Task: estimate the r2SCAN result for OsAsTe (space group P2_1/c, No. 14) (NM calculation).
Answer: density 10.82 g/cm³ and cohesive energy 4.69 eV/atom
Experimentally, OsAsTe (arsenopyrite type, P21/c) has a density of 10.99 g/cm³ (298 K, X-ray density).

Q: What does r²SCAN+U fit to orders, Monte Carlo give for NaFeO2 (space group P41212) (transition: Néel)?
A: The Néel temperature by the fit to orders is 712 K.
In the lab, NaFeO2 (β, orthorhombic, Pna21) shows a Néel temperature of 723 K.

Task: estimate the r2SCAN result for Li8Fe3Pd9 (space group Pmmm, No. 47).
Answer: largest atomic moment 3.45 μB, magnetisation 0.51 T, size of the spin polarisation at Fermi level 49 % and lead of parallel spins over the best other order 9 meV per magnetic atom

Task: estimate the HSE06 result for Ag2BaSiO4 (space group I-42m, No. 121).
Answer: volume 14.8 Å³/atom

Task: estimate the PBE result for ZnGa2GeN4 (space group Pmn2_1, No. 31).
Answer: density 5.90 g/cm³, energy above competing phases -1 meV/atom and cohesive energy 4.21 eV/atom

Q: What does r2SCAN give for Sr2HfTiO6 (space group Pc)?
A: The net magnetic moment is 0.00 μB/atom.

Q: What does r²SCAN+rVV10 give for CsLaTe4 (space group P4/nbm, No. 125)?
A: The energy given off on taking up O2 is 7.07 eV per molecule and the mass that the first step takes up as O2 is 1.2 %.

Task: estimate the r²SCAN fit to orders, mean field result for Na2Mn3S4 (space group I-42m, No. 121) (transition: Curie).
Answer: mean-field Curie temperature by the fit to orders 1415 K

Q: What does r²SCAN+rVV10 give for NaNi2AlO6 (space group C2/m)?
A: The formation energy is -1.70 eV/atom.

Task: estimate the r2SCAN result for GdAgIn6 (space group Fm-3m, No. 225).
Answer: largest atomic moment 7.19 μB, magnetisation 0.00 T, size of the spin polarisation at Fermi level 0.0 % and lead of parallel spins over the best other order -18 meV per magnetic atom

Task: estimate the r2SCAN result for NaFe5O8 (space group R3m, No. 160).
Answer: largest atomic moment 3.83 μB, magnetisation 0.77 T and lead of parallel spins over the best other order -273 meV per magnetic atom

Q: What does AFQMC on cohesion (with the RPA's size correction) give for RbTlO2 (space group R-3m)?
A: The cohesive energy by AFQMC is 3.32 eV per atom and the share of the cohesive energy that comes from correlation is 63 %.

Task: estimate the r²SCAN+U, with Eu²⁺ and U = 5 eV result for Eu3(AsO4)2 (space group R-3m, No. 166).
Answer: position of the lowest empty 4f level by r2SCAN+U 13.3 eV and position of the highest filled 4f level by r2SCAN+U 2.7 eV

Task: estimate the r²SCAN+rVV10 result for potassium hexabromoselenate (space group P4/mnc, No. 128).
Answer: volume 30.7 Å³/atom
Experimentally, K2SeBr6 (Fm-3m) has a volume of 30.91 Å³/atom (diffraction).

Task: estimate the r²SCAN+rVV10 result for Ta7HgS2 (space group P4/mmm, No. 123).
Answer: density 13.69 g/cm³, energy above competing phases 39 meV/atom, cohesive energy 6.94 eV/atom and states at Fermi level 0.58 per eV per atom

Task: estimate the HSE06 result for AgScSe2 (space group P6_3mc, No. 186).
Answer: calculated least direct gap 2.43 eV

Task: estimate the PBEsol result for Sm4MgCu (space group F-43m, No. 216).
Answer: energy to lift an f electron into the empty bands, in the Hubbard-I limit 5.3 eV

Q: What does r2SCAN give for SrLa2Sc2O7 (space group I4/mmm)?
A: The volume is 14.2 Å³/atom.

Task: estimate the r²SCAN+rVV10 result for 15R-zinc(II) sulfide.
Answer: bulk modulus 81 GPa
Experiment gives ZnS (F-43m) a bulk modulus of 77.1 GPa.

Task: estimate the HSE06 result for LiSbS2 (space group Cc, No. 9).
Answer: calculated band gap 0.42 eV

Task: estimate the r²SCAN+rVV10 result for CaNi(CN)2 (space group P2_1/m, No. 11).
Answer: net magnetic moment 0.00 μB/atom

Q: What does r2SCAN give for Ta7Ni7B2P5 (space group Amm2, No. 38)?
A: The density is 11.98 g/cm³, the energy above competing phases is 33 meV/atom, the cohesive energy is 6.34 eV/atom and the states at Fermi level is 0.35 per eV per atom.

Task: estimate the r²SCAN+rVV10 result for LiNbO3-type FeScO3 (space group R3c, No. 161).
Answer: mean voltage with Li down to 0.05 V 1.69 V, capacity for Li down to 0.05 V 540 mAh/g and change of volume with Li down to 0.05 V 41 %

Task: estimate the r²SCAN+rVV10 result for Ra4BaS5 (space group P6_3/mmc, No. 194).
Answer: volume 35.0 Å³/atom